Within BLYP, rock-salt BrK is found to have a volume per atom of 39.6 Å³/atom. Experimentally, it has a volume of 35.69 Å³/atom (diffraction).

Within r2SCANh, colquiriite-type AlF6LiSr is found to have a volume per atom of 12.6 Å³/atom.

grossite Al4CaO7 was studied in vdW-DF2, where its volume per atom equals 13.1 Å³/atom. When it is measured, the volume is 12.32 Å³/atom (diffraction).

Within SCAN, CuAl2O4 (Fd-3m) is found to have a volume per atom of 9.4 Å³/atom. Measurements on CuAl2O4 (Fd-3m) find a volume of 9.33 Å³/atom (diffraction).

IK (Fm-3m, cubic) was studied in r²SCAN, where its volume per atom equals 44.6 Å³/atom. Measurements on it find a volume of 43.78 Å³/atom (diffraction).

braunite Mn7O12Si was studied in rev-vdW-DF2, where its volume per atom equals 10.4 Å³/atom. Measurements on Mn7O12Si (I41/acd) find a volume of 10.38 Å³/atom (diffraction).

Co2FeSi (Fm-3m, cubic) was studied in r2SCAN+rVV10, where its volume per atom equals 10.9 Å³/atom.

B11 ZrAg (P4/nmm) was studied in optB86b-vdW, where its volume per atom equals 19.8 Å³/atom. Experimentally, ZrAg (P4/nmm) has a volume of 19.85 Å³/atom (diffraction).

Within OFR2, Heusler MnRh2Sn is found to have a volume per atom of 14.9 Å³/atom. When it is measured, the volume is 15.20 Å³/atom (diffraction).

Within BLYP, C15 Co2Nb is found to have a volume per atom of 13.2 Å³/atom. Measurements on it find a volume of 12.95 Å³/atom (diffraction).

Within r2SCAN+rVV10, orthorhombic CsPbBr3 (Pnma) is found to have a volume per atom of 39.1 Å³/atom. Experiment gives CsPbBr3 (Pnma) a volume of 39.66 Å³/atom (293 K, diffraction).

chalcopyrite ZnSnAs2 (I-42d) was studied in BEEF-vdW, where its volume per atom equals 26.9 Å³/atom. Experiment gives ZnSnAs2 (I-42d) a volume of 25.04 Å³/atom (diffraction).